DFT results

With PBE, we obtain for PtAgCuCo [Pmmm] a volume of 14.3 Å³ per atom. Calculations on HfTaAl3C4 [P-6m2] (+0.8% uniaxial strain along [1-100]) with SevenNet-l3i5 (machine-learned potential) yield a volume of 11.6 Å³ per atom. Calculations on Fe2CoMn [P4/mmm] with PBEsol yield a volume of 9.9 Å³ per atom. With SevenNet-0 (machine-learned potential), we obtain for NiCo<sub>2</sub>W<sub>3</sub> [P-3m1, #164] a volume of 13.3 Å³ per atom. Calculations on WHfSe<sub>5</sub> [I4mm, #107] with PBE yield a volume of 40.8 Å³ per atom. With PBE+D3(BJ), we obtain for ordered W<sub>0.5</sub>Mo<sub>0.5</sub>SSe [P-6m2, #187] (+3% (0001) biaxial strain) a volume of 19.4 Å³ per atom. Calculations on ordered In<sub>0.5</sub>Ga<sub>0.5</sub>P<sub>0.5</sub>As<sub>0.5</sub> [P3m1, #156] (-3% [0001] uniaxial strain) with PBE yield a volume of 24.6 Å³ per atom. With PBEsol, we obtain for Cu<sub>2</sub>S [R-3m, #166] a volume of 19.5 Å³ per atom. In the lab, Cu2S (P43212) shows a volume of 15.02 Å³/atom (diffraction). With PBE+D3(BJ), we obtain for HfO<sub>2</sub> [P-3m1, #164] a volume of 14.1 Å³ per atom. In experiments on HfO2 (P21/c), the volume is 11.53 Å³/atom (diffraction). Calculations on SnAu<sub>3</sub>Pd [P3m1, #156] (-0.75% (0001) biaxial strain) with PBE yield a volume of 20.2 Å³ per atom. With PBEsol, we obtain for Pd<sub>3</sub>As [I-4, #82] (+2% (001) biaxial strain) a volume of 15.1 Å³ per atom. Calculations on Pd6GeSi2 [P-6] with PBEsol yield a volume of 14.4 Å³ per atom. Calculations on ordered Hf<sub>0.5</sub>Ti<sub>0.5</sub>Ge [Amm2, #38] with MACE-MPA-0 (machine-learned potential) (remark: doubtful) yield a volume of 17.4 Å³ per atom. With PET-MAD-S 1.6 (machine-learned potential), we obtain for Al2PAs [R3m] (-2.4% biaxial strain in the (0001) plane) a volume of 20.9 Å³ per atom. With MACE-MPA-0 (machine-learned potential), we obtain for Al2AsSb [Cm] (Cm order with 61% unlike pairs) a volume of 26.3 Å³ per atom. Calculations on WVSi<sub>2</sub> [Pmmm, #47] with LDA yield a volume of 13.2 Å³ per atom. Calculations on tetragonal γ-AlLiO<sub>2</sub> (-1.6% (001) biaxial strain) with rigid-ion Morse (force field) yield a volume of 9.9 Å³ per atom. Measurements on unstrained AlLiO2 (P41212) find a volume of 10.43 Å³/atom (345 K, diffraction). With PBEsol, we obtain for NbVO<sub>4</sub> [Cmmm, #65] a volume of 10.8 Å³ per atom. Calculations on IrMg<sub>3</sub> [P6<sub>3</sub>/mmc, #194] (+3% (0001) biaxial strain) with PBEsol yield a volume of 19.2 Å³ per atom. In experiments on unstrained IrMg3 (P63/mmc), the volume is 18.43 Å³/atom (diffraction). With PBEsol, we obtain for Sb<sub>3</sub>Al<sub>2</sub>N<sub>2</sub>P<sub>3</sub> [R3m, #160] (P = 2.5 GPa) a volume of 19.5 Å³ per atom. Calculations on Li<sub>3</sub>SeS<sub>2</sub> [P4/mmm, #123] (P = 20 GPa) with PBEsol yield a volume of 12.2 Å³ per atom. Calculations on 1T-TiSe<sub>2</sub> (-1% (0001) biaxial strain) with r2SCAN+D3(BJ) yield a volume of 21.5 Å³ per atom. In experiments on unstrained TiSe2 (P-3m1), the volume is 21.80 Å³/atom (diffraction). Calculations on W<sub>3</sub>Fe<sub>5</sub> [Im-3m, #229] with PET-OMat-S (machine-learned potential) yield a volume of 13.0 Å³ per atom. Calculations on Zn<sub>2</sub>MgO<sub>3</sub> [I-4m2, #119] (+1% (100) biaxial strain) with PET-MAD-S 1.6 (machine-learned potential) yield a volume of 11.9 Å³ per atom. With PBE, we obtain for Hf<sub>2</sub>FeAgO<sub>6</sub> [R3, #146] a volume of 12.5 Å³ per atom. Calculations on TiSi<sub>4</sub>C<sub>5</sub> [R3m, #160] (+1.2% (11-20) biaxial strain) with MACE-MPA-0 (machine-learned potential) yield a volume of 11.3 Å³ per atom. Calculations on Sr2MgWO6 [I4/m] with PET-MAD-S 1.6+D3(BJ) (machine-learned potential) yield a volume of 12.2 Å³ per atom. With PBE, we obtain for ordered Hf<sub>0.4</sub>Zr<sub>0.2</sub>Ti<sub>0.4</sub>N [Imm2, #44] (-1.6% (100) biaxial strain) a volume of 10.8 Å³ per atom. Calculations on ordered InTe<sub>0.25</sub>Se<sub>0.25</sub>S<sub>0.5</sub> [R3m, #160] with PBE+D4 yield a volume of 29.0 Å³ per atom. Calculations on GaIn<sub>2</sub>Sb<sub>3</sub> [Pm, #6] with PET-OMat-S (machine-learned potential) yield a volume of 34.3 Å³ per atom. Calculations on Zr<sub>2</sub>PbBaO<sub>6</sub> [Amm2, #38] (P = 3 GPa) with PET-OMAD-S (machine-learned potential) yield a volume of 14.3 Å³ per atom. With PET-OMAD-S (machine-learned potential), we obtain for PbCoNb [F-43m, #216] (+4.5% (110) biaxial strain) a volume of 18.7 Å³ per atom.